Computed values

| Crystal | Space group | Case | Method | V/N [A^3/atom] | measured |
|---|---|---|---|---|---|
| Sn20Te9S30Cl20 | P1 | no spin | r2SCAN+rVV10 | 28.3 | - |
| B4 La1 W1 | Pbam | - | DFT (PBEsol) | 11.3 | - |
| Ca1 F18 N1 O1 P3 | P3 | - | r2SCAN+rVV10 | 13.1 | - |
| Fe3O2(O2)3 | R-3m | - | DFT (r2SCAN) | 10.6 | - |
| Bi2 F12 Hg4 Ta1 | P1 | - | r2SCAN+rVV10 | 18.0 | - |
| VGe2 | P6222 | - | DFT (r2SCAN) | 14.4 | - |
| Al1 B8 Sc3 | P6/mmm | - | DFT (r2SCAN) | 9.6 | - |
| LiSi2BP4 | I-4 | - | hybrid DFT (HSE06) | 16.4 | - |
| O5 Sc1 Si1 Y1 | C2/c | - | hybrid DFT (HSE06) | 12.4 | - |
| La8NiRh5 | I-4 | - | DFT (r2SCAN) | 25.8 | - |
| TiWO2 | Pmn21 | - | DFT (r2SCAN) | 12.1 | - |
| Bi3 K1 | Pm-3m | - | r2SCAN+rVV10 | 31.3 | - |
| Ba2 Bi1 O6 Y1 | C2/m | - | DFT (r2SCAN) | 15.9 | Ba2 Bi1 O6 Y1 (Fm-3m): volume = 15.73 Å³/atom (diffraction) |
| Bi5 La1 O9 | Cm | - | r2SCAN+rVV10 | 16.5 | - |
| Ca6 S8 Sn1 | Fm-3m | - | hybrid DFT (HSE06) | 24.3 | - |
| N2 Sc1 Zr1 | P4/nmm | - | DFT (r2SCAN) | 11.7 | - |